At the AM05 level, Cs2AgFeCl6 (Fm-3m) (remark: not the ground state) shows a largest single-site spin moment (m_max) of 3.833 Bohr magnetons. Measurements on it find an ordered moment of 3.5 μB (for Fe, 1.5 K, neutron powder diffraction).